Calculated properties

crystal; space group; system; functional; atomic volume [Å³/atom]; experiment
Zr₃S₄; Amm2; NSP calculation; r2SCAN meta-GGA; 20.0; -
lead monotelluride (PbTe); P6₃/mmc; -; r²SCAN+rVV10; 34.4; PbTe (Fm-3m): volume 33.36 Å³/atom (120 K, diffraction)
MgCuSn; Pnma; -; r²SCAN+rVV10; 19.2; MgCuSn (F-43m): volume 20.09 Å³/atom (diffraction)
Sn4Sb; P-3m1; -; r2SCAN meta-GGA; 34.8; -
LiZrAs; P6₃/mmc; -; r2SCAN meta-GGA; 16.1; -
PtAg2H2; Cmcm; -; r²SCAN+D4; 12.1; -
ScZr₂; R3̄m; -; r2SCAN meta-GGA; 23.9; -
MgVRu₂; Fm3̄m; -; r2SCAN meta-GGA; 13.8; -
Y₃Zn₂Al₂Si₄As; R3m; -; r2SCAN meta-GGA; 20.6; -
Ba4Sr4PbFe4Sn2O16Cl6; P-4m2; -; r²SCAN+U; 17.4; -
LiAgTe₆; P1; -; r²SCAN+rVV10; 29.5; -
Hf₅Ta₇C₈; R3m; -; r2SCAN meta-GGA; 13.4; -